Computed values

## orthorhombic CaHf4N6 [#63]
r2SCAN results
band-gap shift per unit pressure: -13.8 meV/GPa
calculated band gap volume deformation potential: 2.66 eV
calculated rate of change of the minimum vertical gap with the natural logarithm of volume: 2.66 eV
bulk modulus B: 193 GPa

## monoclinic LiBO2 [#14]
r2SCAN results
band-gap shift per unit pressure: 246 meV/GPa
calculated band gap volume deformation potential: -8.55 eV
calculated rate of change of the minimum vertical gap with the natural logarithm of volume: -8.55 eV
bulk modulus B: 34.7 GPa

## TaN [I41md]
r2SCAN results
band-gap shift per unit pressure: 2.5 meV/GPa
calculated band gap volume deformation potential: -0.88 eV
calculated rate of change of the minimum vertical gap with the natural logarithm of volume: -0.60 eV
bulk modulus B: 358 GPa
experimental value: TaN (phase not stated): bulk modulus 288 GPa

## rhombohedral CdGa4Sb4Se [#160]
r²SCAN+rVV10 results
band-gap shift per unit pressure: 99.8 meV/GPa
calculated band gap volume deformation potential: -5.51 eV
calculated rate of change of the minimum vertical gap with the natural logarithm of volume: -5.51 eV
bulk modulus B: 55.2 GPa

## rhombohedral BiRhF6 [#148]
r2SCAN results
band-gap shift per unit pressure: 14.9 meV/GPa
calculated band gap volume deformation potential: -0.36 eV
calculated rate of change of the minimum vertical gap with the natural logarithm of volume: -1.10 eV
bulk modulus B: 24.4 GPa

## orthorhombic TcCl4 [#61]
r²SCAN+rVV10 results
band-gap shift per unit pressure: -80.3 meV/GPa
calculated band gap volume deformation potential: 1.22 eV
calculated rate of change of the minimum vertical gap with the natural logarithm of volume: 1.22 eV
relative change in magnetic moment per unit volumetric strain, (dM/M)/(dV/V): 0.09
bulk modulus B: 15.2 GPa

## Rb7NaZn2O6 [P-1]
r2SCAN results
band-gap shift per unit pressure: 121 meV/GPa
calculated band gap volume deformation potential: -3.63 eV
calculated rate of change of the minimum vertical gap with the natural logarithm of volume: -3.89 eV
bulk modulus B: 29.9 GPa

## trigonal K2PdF6 [#164]
r2SCAN results
band-gap shift per unit pressure: -2.9 meV/GPa
calculated band gap volume deformation potential: 0.09 eV
calculated rate of change of the minimum vertical gap with the natural logarithm of volume: 0.08 eV
bulk modulus B: 32.3 GPa

## monoclinic PtGeS3 [#12]
r²SCAN+rVV10 results
band-gap shift per unit pressure: -63.0 meV/GPa
calculated band gap volume deformation potential: 1.51 eV
calculated rate of change of the minimum vertical gap with the natural logarithm of volume: 1.51 eV
bulk modulus B: 23.9 GPa

## monoclinic Ba3NF3 [#11]
r2SCAN results
band-gap shift per unit pressure: -22.6 meV/GPa
calculated band gap volume deformation potential: 1.05 eV
calculated rate of change of the minimum vertical gap with the natural logarithm of volume: 1.13 eV
bulk modulus B: 46.4 GPa

## monoclinic Ag3(PO4)2 [#14]
r2SCAN results
band-gap shift per unit pressure: 35.8 meV/GPa
calculated band gap volume deformation potential: -2.74 eV
calculated rate of change of the minimum vertical gap with the natural logarithm of volume: -2.86 eV
relative change in magnetic moment per unit volumetric strain, (dM/M)/(dV/V): -1.06
bulk modulus B: 76.5 GPa

## MgCd7Te8 [F-43m]
r²SCAN+rVV10 results
band-gap shift per unit pressure: 79.3 meV/GPa
calculated band gap volume deformation potential: -3.35 eV
bulk modulus B: 42.2 GPa

## orthorhombic SrAlB3O7 [#67]
r2SCAN results
band-gap shift per unit pressure: 13.0 meV/GPa
calculated band gap volume deformation potential: -2.55 eV
calculated rate of change of the minimum vertical gap with the natural logarithm of volume: -2.55 eV
bulk modulus B: 197 GPa

## monoclinic YSc2In3Se6 [#12]
r²SCAN+rVV10 results
band-gap shift per unit pressure: -121 meV/GPa
calculated band gap volume deformation potential: 5.54 eV
calculated rate of change of the minimum vertical gap with the natural logarithm of volume: 2.30 eV
bulk modulus B: 45.8 GPa

## MgNiF6 [R-3m]
r²SCAN+U+rVV10 results
band-gap shift per unit pressure: -29.0 meV/GPa
calculated band gap volume deformation potential: 0.48 eV
calculated rate of change of the minimum vertical gap with the natural logarithm of volume: 0.30 eV
bulk modulus B: 16.5 GPa

## GeSi15 [P-1]
r2SCAN results
band-gap shift per unit pressure: -17.5 meV/GPa
calculated band gap volume deformation potential: 1.67 eV
bulk modulus B: 95.5 GPa

## orthorhombic Sc2ZrMoO8 [#65]
r2SCAN results
band-gap shift per unit pressure: 5.8 meV/GPa
calculated band gap volume deformation potential: -1.09 eV
calculated rate of change of the minimum vertical gap with the natural logarithm of volume: -1.14 eV
bulk modulus B: 189 GPa

## monoclinic Rb2CoI4 [#11]
r²SCAN+U+rVV10 results
band-gap shift per unit pressure: -160 meV/GPa
calculated band gap volume deformation potential: 1.81 eV
calculated rate of change of the minimum vertical gap with the natural logarithm of volume: 1.77 eV
relative change in magnetic moment per unit volumetric strain, (dM/M)/(dV/V): 0.04
bulk modulus B: 11.3 GPa

## breyite (CaSiO3)
r2SCAN results
band-gap shift per unit pressure: 55.6 meV/GPa
calculated band gap volume deformation potential: -4.45 eV
calculated rate of change of the minimum vertical gap with the natural logarithm of volume: -4.45 eV
bulk modulus B: 80.0 GPa
experimental value: CaSiO3 (perovskite, Pm-3m): bulk modulus 232 GPa (X-ray diffraction compression)

## monoclinic BaTa2S6 [#12]
r²SCAN+rVV10 results
band-gap shift per unit pressure: -59.9 meV/GPa
calculated band gap volume deformation potential: 2.35 eV
calculated rate of change of the minimum vertical gap with the natural logarithm of volume: 2.92 eV
bulk modulus B: 39.3 GPa

## rhombohedral K2Sn2O3 [#166]
r2SCAN results
band-gap shift per unit pressure: -99.3 meV/GPa
calculated band gap volume deformation potential: 3.08 eV
calculated rate of change of the minimum vertical gap with the natural logarithm of volume: 3.08 eV
bulk modulus B: 31.1 GPa

## monoclinic FeAu3O6 [#12]
r²SCAN+U results
band-gap shift per unit pressure: 26.2 meV/GPa
calculated band gap volume deformation potential: -3.19 eV
calculated rate of change of the minimum vertical gap with the natural logarithm of volume: -3.05 eV
relative change in magnetic moment per unit volumetric strain, (dM/M)/(dV/V): 0.04
bulk modulus B: 122 GPa

## CaAgBi [P63mc]
r²SCAN+rVV10 results
band-gap shift per unit pressure: 15.1 meV/GPa
calculated band gap volume deformation potential: -0.78 eV
calculated rate of change of the minimum vertical gap with the natural logarithm of volume: -1.02 eV
bulk modulus B: 51.5 GPa

## trigonal CaMg2AsP [#156]
r2SCAN results
band-gap shift per unit pressure: -24.0 meV/GPa
calculated band gap volume deformation potential: 1.39 eV
bulk modulus B: 57.7 GPa

## monoclinic Cs4ZnO3 [#14]
r²SCAN+rVV10 results
band-gap shift per unit pressure: 177 meV/GPa
calculated band gap volume deformation potential: -4.89 eV
calculated rate of change of the minimum vertical gap with the natural logarithm of volume: -5.17 eV
bulk modulus B: 27.6 GPa

## monoclinic Ag3HfF7 [#8]
r2SCAN results
band-gap shift per unit pressure: -57.6 meV/GPa
calculated band gap volume deformation potential: 2.29 eV
calculated rate of change of the minimum vertical gap with the natural logarithm of volume: 1.36 eV
bulk modulus B: 39.7 GPa

## monoclinic Sr2Cu2HfSe5 [#12]
r2SCAN results
band-gap shift per unit pressure: -38.7 meV/GPa
calculated band gap volume deformation potential: 1.98 eV
calculated rate of change of the minimum vertical gap with the natural logarithm of volume: 1.33 eV
bulk modulus B: 51.1 GPa

## C4H8CdCl2N8 [P21/c]
r²SCAN+rVV10 results
band-gap shift per unit pressure: 18.4 meV/GPa
calculated band gap volume deformation potential: -0.33 eV
calculated rate of change of the minimum vertical gap with the natural logarithm of volume: -0.76 eV
bulk modulus B: 17.7 GPa

## monoclinic BiPaS4 [#12]
r²SCAN+rVV10 results
band-gap shift per unit pressure: -68.5 meV/GPa
calculated band gap volume deformation potential: 1.57 eV
calculated rate of change of the minimum vertical gap with the natural logarithm of volume: 1.32 eV
bulk modulus B: 22.9 GPa

## rhombohedral BaBi2Al2O7 [#155]
r2SCAN results
band-gap shift per unit pressure: -48.4 meV/GPa
calculated band gap volume deformation potential: 2.73 eV
calculated rate of change of the minimum vertical gap with the natural logarithm of volume: 1.50 eV
bulk modulus B: 56.5 GPa

## 2H-VSe2
r²SCAN+rVV10 results
band-gap shift per unit pressure: -62.5 meV/GPa
calculated band gap volume deformation potential: 1.97 eV
calculated rate of change of the minimum vertical gap with the natural logarithm of volume: -0.22 eV
relative change in magnetic moment per unit volumetric strain, (dM/M)/(dV/V): 0.43
bulk modulus B: 31.5 GPa
experimental value: VSe2 (1T trigonal, P-3m1): bulk modulus 46.5 GPa (300 K, high-pressure powder x-ray diffraction)

## monoclinic BaWF7 [#11]
r²SCAN+U results
band-gap shift per unit pressure: -5.7 meV/GPa
calculated band gap volume deformation potential: 0.26 eV
calculated rate of change of the minimum vertical gap with the natural logarithm of volume: 0.41 eV
relative change in magnetic moment per unit volumetric strain, (dM/M)/(dV/V): 0.03
bulk modulus B: 46.1 GPa